DFT results

crystal & space group & system & functional & remark & result & experimental value \\
\hline
CdHgSe2 & P3m1 & (11-20) surface, 6.5 Å film & DFT (PBE) & - & ionization potential 5.54 eV & - \\
Ag$_6$SnSb & No. 25 & Al$_\text{Sn}$ defect, 1 in 4 & DFT (PBE) & - & DOS within ~0.4 eV of E$_F$ 0.280 states/eV per atom & - \\
GaBAsSb(11$\bar{2}$0) surface & No. 160 & 7.6 Å film & PBE+D3(BJ) & - & ionization potential 4.82 eV & - \\
MoP & No. 194 & S$_\text{P}$ defect, 6.25% S & DFT (PBEsol) & - & DOS within ~0.4 eV of E$_F$ 0.422 states/eV per atom & - \\
LiCoSc$_2$ & No. 225 & V$_\text{Sc}$ (q = 0) defect, 32-atom cell & r²SCAN+rVV10 & - & DOS within ~0.4 eV of E$_F$ 0.724 states/eV per atom & - \\
GaAlO$_3$(0001) surface & No. 148 & 17.9 Å film & HSE06@PBE & - & calculated band gap 5.30 eV & GaAlO3 (alloy, R-3c): band gap 6.45 eV (film, XPS energy-loss onset) \\
YCuAsP & No. 129 & - & DFT (LDA) & - & DOS within ~0.4 eV of E$_F$ 0.225 states/eV per atom & - \\
GeSnSSe & R3m & neutral Sn vacancy, 28-atom cell, from the pure elements & rev-vdW-DF2 & doubtful & formation energy E$_f$ 1.43 eV & - \\
Hg$_2$Zn$_3$S$_5$ & No. 160 & - & PET-OMat-S (machine-learned potential) & - & atomic volume 22.7 A^3/atom & - \\
TiPdSi$_2$(010) surface & No. 11 & 7.1 Å film & DFT (PBE) & - & surface energy 1.35 J m⁻² & - \\
ZrScAg$_3$Hg$_3$ & No. 6 & - & DFT (r2SCAN) & - & density ρ 11.08 g/cc; nearest-neighbor distance averaged over all atoms 2.913 Å; cell parameter a 6.077 Å; lattice parameter b 4.702 Å; c-axis lattice parameter 6.108 Å; lattice parameter β (conventional cell) 114.3 degrees & - \\
Ca$_2$Mg$_4$AsN$_3$ & No. 1 & Zn$_\text{Ca}$ defect (5-fold site), 1 in 6 & hybrid DFT (HSE06) & - & calculated largest energy gap near the Fermi level 1.166 eV; calculated energy gap between occupied and unoccupied states 1.166 eV & - \\
Ir$_2$PdNiGe$_4$ & No. 6 & - & DFT (PBEsol) & - & atomic volume 15.0 A^3/atom & - \\
rocksalt ZrN & - & - & rev-vdW-DF2 & - & DOS within ~0.4 eV of E$_F$ 0.326 states/eV per atom & - \\
AuCu3-type YSn3 & Pm-3m & (111) surface, 13.4 Å film & DFT (LDA) & doubtful & DOS within ~0.2 eV of E$_F$ 0.545 states/eV per atom & - \\
NbMn(10$\bar{1}$0) surface & No. 166 & 4.3 Å film & DFT (PBE) & doubtful & nearest-neighbor distance averaged over all atoms 2.370 Å; geometric slab thickness excluding atomic radii 3.941 Å; shortest interatomic contact 2.305 Å & - \\